First-principles data

compound; space group; functional; remark; result; experimental value
strontium iron arsenide; I4/mmm, #139; vdW-DF3-opt2; -; m_spin(Fe) 1.55 μ_B; ordered moment = 0.94 μB (for Fe)
AlB2-type chromium diboride; P6/mmm, #191; DFT-PBE; -; mean atomic volume 7.7 Å³ per atom; volume = 7.82 Å³/atom (diffraction)
chalcopyrite cadmium germanium diphosphide; -; revPBE+D3; of the electrons alone, at long wavelengths; "refractive index 3.44; linear birefringence 0.0201"; refractive index = 3.15 (chalcopyrite, at 10600 nm), size of the birefringence = 0.0135 (at 2100 nm, optically positive, prism)
zinc-blende beryllium telluride; -; DFT-PBE; -; "modulus of elasticity in shear (isotropic) 40.5 GPa; aggregate Young's modulus 97.9 GPa; orientation-averaged Poisson's ratio 0.210; single-crystal elastic constant C11 96.4 GPa; single-crystal elastic constant C12 36.3 GPa; single-crystal elastic constant C13 36.3 GPa"; BeTe (F-43m): C11 = 89 GPa (film, Raman frequencies of folded acoustic phonons)